Crystal  Symmetry  Case  Method  Remark  Highest zone-center phonon [cm⁻¹]  measured
PtFeP  P4/nmm  -  DFT-PBEsol  without LO-TO splitting  477  -
AlInMgSe4  I-4  biaxially strained by +0.5% in the (110) plane  DFT-r2SCAN  without LO-TO splitting  364  -
BeHg2SSe2  P3m1  -  PET-MAD-S 1.6 (machine-learned potential)  without LO-TO splitting  606  -
Zn5S3SeTe  R3m  +3% biaxial strain in (10-10), no Poisson relaxation  DFT-r2SCAN  without LO-TO splitting  309  -
ZnPd6Y  P4/mmm  -  MACE-MPA-0 (machine-learned potential)  without LO-TO splitting  182  -
MAX-phase GaV2C  -  -  DFT-r2SCAN  without LO-TO splitting  700  -
HgCd2S2Te  Imm2  biaxially strained by +1.5% in the (010) plane  DFT-PBEsol  without LO-TO splitting  267  -
MgSiF6  Fm-3m  -  N12  without LO-TO splitting  738  -
RuBa2LiO6  Fm-3m  -  MACE-MPA-0 (machine-learned potential)  without LO-TO splitting  656  -
L12 Pd3V  -  -  optB88-vdW  without LO-TO splitting  209  -
Al3CuAgPt  Pmm2  -  PET-OMAD-S (machine-learned potential)  without LO-TO splitting  331  -
beta-selenium dioxide  -  biaxially strained by -0.8% in the (001) plane  r2SCAN+D3(BJ)  without LO-TO splitting  932  -
B2 AlIr  Pm-3m  -  DFT-PBEsol  without LO-TO splitting  292  -
RbScO2  P63/mmc  at 4.5 GPa  DFT-r2SCAN  without LO-TO splitting  621  -
MgCd3S4  R3m  -  PET-OMAD-S (machine-learned potential)  without LO-TO splitting  361  -
AgCsF5  C2/m  -  DFT-PBEsol  without LO-TO splitting  595  -
Cu2In4Ni  I4/mmm  -  DFT-PBEsol  without LO-TO splitting  205  -
Ti2ZrSSe5  P3m1  -  HSE06+D3(BJ)  without LO-TO splitting  364  -
Ga8TeSe7  P3m1  uniaxial strain ∥ [11-20]: -1.5%  PET-MAD-S 1.6+D3(BJ) (machine-learned potential)  without LO-TO splitting  310  -
WMgF6  Fm-3m  -  DFT (LDA)  without LO-TO splitting  731  -
Ni3Mo4  P6/mmm  -  PET-OMat-S (machine-learned potential)  without LO-TO splitting  367  -
In2O3  P63/mmc  -  DFT-r2SCAN  without LO-TO splitting  615  In2O3 (cubic bixbyite, Ia-3): highest zone-centre phonon 628 cm⁻¹ (powder, 300 K, Raman scattering)
CaIr2SiP  I4mm  -  DFT-PBEsol  without LO-TO splitting  479  -
Al3Os2Ca  P4/mmm  -  DFT-HSE06  without LO-TO splitting  422  -
ZrMoPt4  Pmmm  -  DFT-r2SCAN  without LO-TO splitting  211  -
InWO4  P2_1/c  -3.6% axial strain along [100] at fixed cross-section  DFT-PBEsol  without LO-TO splitting  790  -
Si3Se4  C2/m  -  DFT-r2SCAN  without LO-TO splitting  393  -
PbZnAg2S4  I-4  biaxially strained by -1.5% in the (001) plane  DFT (LDA)  doubtful: differences from other cells or methods may come from unequal k-meshes, smearings or other settings; without LO-TO splitting  317  -
Al4FeTi3  P4/mmm  in the Mn3FeAl4 lattice  DFT-PBEsol  without LO-TO splitting  511  -
VWRhPt  Pmmm  -  HSE12s  without LO-TO splitting  249  -
W5Nb  P-3m1  -  SevenNet-l3i5 (machine-learned potential)  without LO-TO splitting  197  -
Ga4Ta4Sc3Hf  I4mm  uniaxial strain ∥ [100]: -3%  DFT-PBEsol  without LO-TO splitting  266  -